| Formula | Symmetry | Case | experiment | Functional | Remark | Result |
|---|---|---|---|---|---|---|
| TiNiSi4 | R-3m | (11-20) surface, 3.6 Å film | - | PBEsol | - | surface energy 1.64 J/m² |
| Pt2Pd4Si3 | Amm2, no. 38 | substitutional Sb impurity at the Si site (next to 5 Pd and 4 Pt), 16.7% Sb-doped | - | TPSS | - | density of states within about 0.4 eV of the Fermi level 0.208 states/eV per atom |
| AlBP2 | P3m1 | Ge substituting for B (site 3 of 3), 1 in 9 | - | r2SCAN | - | substitution energy 0.26 eV |
| Ga2PN | C2/m, no. 12 | - | - | PBEsol | doubtful: it relaxed to a cell whose proportions differ from the given one's by over 8% | volume 15.5 Å³ per atom |
| cubic perovskite cesium calcium bromide | Pm-3m, no. 221 | - | - | PBE | - | mean electronic relative permittivity 2.975; long-wavelength refractive index (mean over directions) 1.725; birefringence (extraordinary less ordinary index) 0.000 |
| Mg2H4MoWO10 | P1 | - | - | PBE | - | volume 12.3 Å³ per atom |
| ZrTiSi2 | Pmn21, no. 31 | substitutional Ge impurity at the Si site (next to 2 Si, 4 Ti and 3 Zr), 1 of 16 replaced | - | PBE | - | lattice constant a 3.734 Å; lattice constant b 6.780 Å; lattice constant c 5.191 Å; mean distance from the doped site to its 9 nearest neighbours 2.691 Å; change in volume per atom 0.463 % |
| MgY2Ge2 | P4/mbm, no. 127 | - | - | PBE | - | lattice constant a 7.280 Å; lattice constant c 4.248 Å |
| SnS2 (tin disulfide) | - | neutral S on the Sn site in a sheet, 36-atom supercell | - | HSE06 | - | electron affinity 4.94 eV |
| Ta2O5 (tantala) | Cmmm, no. 65 | (010) surface plane, film thickness 19.7 Å | bulk Ta2O5 (Amm2): band gap 4.0 eV (powder, diffuse reflectance) | PBEsol | - | computed smallest direct gap 1.734 eV |
| PbHfNP | R3m, no. 160 | 2D sheet, 3L | - | PBEsol | - | density of states within about 0.2 eV of the Fermi level 0.383 states/eV per atom |
| In2Ga2S3Te | Cm, no. 8 | 2D sheet, 1 layer thick | - | PBE+D3(BJ) | - | mean distance to the nearest neighbour 2.460 Å; height between the outermost atoms 5.691 Å; lattice constant a 3.863 Å; lattice constant b 13.25 Å |
| Hf2SiSn | P21/m | (010) surface, 7.8 Å film | - | PBE | doubtful: it includes the strain energy of another functional's geometry | surface energy 1.38 J/m² |
| Nb6AsP5 | C2, no. 5 | neutral Nb-site vacancy (site 1 of 4), 36-atom supercell | - | PBE | - | mean outward shift of the defect site's first shell of neighbours -0.013 Å; largest shift of a host atom 0.059 Å |
| TaTiC2 | P4/mmm | - | - | PBEsol | - | lattice constant a 3.095 Å; lattice constant c 4.368 Å; density 10.04 g/cm³; mean distance to the nearest neighbour 2.184 Å; shortest distance between two atoms 2.184 Å |
| geikielite (MgTiO3) | R-3 | - | volume 10.26 Å³/atom (diffraction) | MACE-MPA-0 (machine-learned potential) | - | volume 10.6 Å³ per atom |